formula & symmetry & system & functional & remark & B0 [GPa] & measured \\
\hline
orthorhombic IrZrSi & Pnma, #62 & - & PBEsol & - & 218 & - \\
monoclinic AgGe₂Te₃ & C2/c, #15 & - & MACE-MPA-0 (machine-learned potential) & - & 45 & - \\
orthorhombic Ti₂ZrS & Cmcm, #63 & - & HSE06 & - & 151 & - \\
hexagonal AuMo₄GeC₂ & P6̄m2, #187 & - & MACE-MPA-0 (machine-learned potential) & - & 187 & - \\
cubic CuRh₂Ge & Fm3̄m, #225 & - & r2SCAN & - & 225 & - \\
scheelite-type WPbO₄ & - & - & PET-OMat-S (machine-learned potential) & - & 66 & bulk modulus = 64 GPa (single crystal, high-pressure single-crystal X-ray diffraction) \\
Li5MnPt6 & Immm & - & PBEsol & not the ground state & 117 & - \\
triclinic Ca₂Se₃ & P1̄, #2 & - & r2SCAN & - & 47 & - \\
WPdTe3Se & P3m1 & - & PBEsol & - & 38 & - \\
In2Al3BN6 & R3 & - & PET-OMat-S (machine-learned potential) & - & 149 & - \\
FeCu3Ni3 & I4mm & - & PET-OMat-S (machine-learned potential) & - & 165 & - \\
rhombohedral Al₅GaInAs₇ & R3m, #160 & on the lattice of InGaAl5P7 & HSE06 & - & 112 & - \\
orthorhombic Cu₃Co₄Ru & Pmmm, #47 & - & MACE-MPA-0 (machine-learned potential) & - & 179 & - \\
tetragonal SnMg₆SiO₂ & P4/mmm, #123 & - & SevenNet-l3i5 (machine-learned potential) & - & 82 & - \\
orthorhombic PdTl₂F₃Cl & Amm2, #38 & - & SevenNet-0 (machine-learned potential) & - & 12 & - \\
orthorhombic CuCo₅Ti₆ & Immm, #71 & - & MACE-MPA-0 (machine-learned potential) & - & 156 & - \\